First-principles data

At the r²SCAN+SOC level, Si substituting for Ga in La3Ga (P63/mmc) (1 in 6) shows a substitution energy E_sub of -0.16 eV. According to PET-OMAD-S (machine-learned potential), SnCdHg2S4 (I-4) has a frequency of the highest optical mode at Γ in the computed cell of 268.9 1/cm. According to HLE16, SrGe2IBr5 (Cm, #8) (remark: doubtful) has a conduction-band effective mass of 0.88 m0. According to WC, a thin film exposing the (110) face of Fe-Pt-Ni compound Fe4PtNi (about 8 Å thick (on the ordered crystal's own axes), with Ru for the outermost Fe) has a computed bandgap of 0.00 eV. Measurements on LaMnSi (P4/nmm) find a work function of 3.2 eV. According to DFT-PBEsol, the (1 0 0) face of lanthanum manganese silicide (LaMnSi) (P4/nmm, #129) (10.0 Å film) has a work function of 2.93 eV. At the DFT-PBEsol level, cadmium mercury telluride (CdHg3Te4) (I-42m, #121) shows a G_H of 14.08 GPa, a modulus of elasticity (Hill average) of 37.98 GPa, an elastic tensor component C11 of 52.65 GPa, an elastic tensor component C12 of 36.46 GPa, an elastic tensor component C13 of 36.47 GPa and an elastic tensor component C33 of 52.51 GPa. According to PET-OMat-S (machine-learned potential), a neutral Ti vacancy in zirconium titanium sulfide (Zr2TiS6) (P-3m1, #164) (36-atom cell, from the pure elements) (remark: doubtful: it includes the strain energy of another functional's geometry) has a formation energy of 7.35 eV. At the DFT-r2SCAN level, Pd on the Ag site (next to 9 Ag and 3 Al) in Ag-Cu-Al compound Ag2Cu3Al2 (P3m1, #156) (6.25% Pd) (remark: doubtful: differences from other cells or methods may come from unequal k-meshes, smearings or other settings) shows a DOS near E_F (about ±0.4 eV) of 0.244 states/eV per atom. At the DFT-r2SCAN level, the (001) surface of Ti3SiC (Pnma) (5.9 Å film) shows a work function of 4.07 eV. At the SCAN level, hexagonal vanadium diboride shows a DOS near E_F (about ±0.4 eV) of 0.372 states/eV per atom. At the DFT-r2SCAN level, the Mo-Cr-Fe compound Mo2Cr3Fe (R-3m, #166) shows a DOS near E_F (about ±0.4 eV) of 1.270 states/eV per atom. At the HSE06+D3(BJ) level, a neutral Te vacancy (site 1 of 2) in In3GaTe2Se2 (R3m, #160) (32-atom cell) shows a computed largest spacing between adjacent energy levels near the Fermi level of 0.714 eV and a computed gap between the highest occupied and lowest unoccupied levels of 0.714 eV. At the DFT (LDA) level, tin platinum sulfide (Sn3PtS8) (R-3m, #166) shows a conduction-band effective mass of 0.47 m0. According to DFT-r2SCAN, the (0 0 1) face of CoGeTe (Pbca, #61) (16.5 Å film) has a conduction band minimum below the vacuum level of 4.74 eV. According to DFT (LDA), the (11-20) face of GaBP2 (P3m1, #156) (7.0 Å film) has a conduction band minimum below the vacuum level of 4.46 eV. At the r²SCAN-L level, the Pd-In compound Pd3In (Pm-3m, #221) shows a cell volume per atom of 16.4 Å3/atom. According to DFT-r2SCAN, Cd on the Li site in lithium scandium hafnium oxide (LiScHf2O6) (R3, #146) (1 in 4) has a lattice constant a of 5.386 angstrom, a c of 14.34 angstrom, a ⟨d⟩ from the doped site to its 3 NNs of 2.209 angstrom and a change in average atomic volume of 1.953 %. According to DFT-PBEsol, palladium platinum boride (PdPt5B4) (C2, #5) has a DOS near E_F (about ±0.4 eV) of 0.148 states/eV per atom, a G_H of 83.29 GPa, a modulus of elasticity (Hill average) of 225.3 GPa, a frequency of the highest optical mode at Γ in the computed cell of 601.6 1/cm, a Pt3B2–Pd3B2 mixing energy (R-3c endmembers as reference) of -9.362 meV/atom and a VRH Poisson's ratio of 0.352. According to PET-MAD-S 1.6 (machine-learned potential), indium gallium aluminum antimonide (InGaAl3Sb5) (Cm, #8) has a formation enthalpy of -0.24 eV per atom. At the DFT-HSE06 level, neutral Co on the Cr site in cobalt chromium iron oxide (CoCrFeO4) (Imma, #74) (28-atom cell, from the pure elements) (remark: not the ground state; doubtful: it includes the strain energy of another functional's geometry) shows a formation energy of 3.07 eV. According to r²SCAN+D4, the (0 1 0) face of silver cadmium aluminum telluride (AgCdAlTe3) (Cm, #8) (4.4 Å film) has an ionisation energy of 5.45 eV. According to rev-vdW-DF2, the (1 0 0) face of CaAg2SiSe4 (I222, #23) (10.6 Å film) has an ionisation energy of 5.35 eV. At the v2-sregTM level, titanium iron arsenide (Ti4Fe2As3) (Amm2, #38) shows a magnetic moment of 0.39 Bohr magnetons per atom. At the DFT-PBEsol level, neutral Ta on the W site in Ta2WCN2 (P3m1, #156) (24-atom cell) shows a DOS near E_F (about ±0.4 eV) of 0.209 states/eV per atom.